## ZnSrBa2, (110) thin film, ca. 8 Å thick, outermost barium exchanged for rubidium
vdW-DF2 results
calculated band gap: 0.00 eV

## Pb8S5Se3 in Cm, #8, antimony-on-selenium substitution (Sb(Se)) (site 3 of 3), 16.7% Sb doping
PBE0 results
calculated gap between filled and empty levels: 0.000 eV

## titanium trisulfide in P2_1/m, #11, rhenium-on-titanium substitution (Re(Ti)), on 1 of 8 sublattice sites
r2SCAN+D3(BJ) results
remark: doubtful
calculated widest gap near the Fermi level: 0.477 eV
expt.: TiS3 (P21/m): optical gap 1.07 eV (at an unstated temperature, from the photocurrent's spectrum, on interconnected ribbons)

## Cu2PdPt in Fm-3m, #225
r2SCAN+SOC results
formation energy: -0.13 eV/atom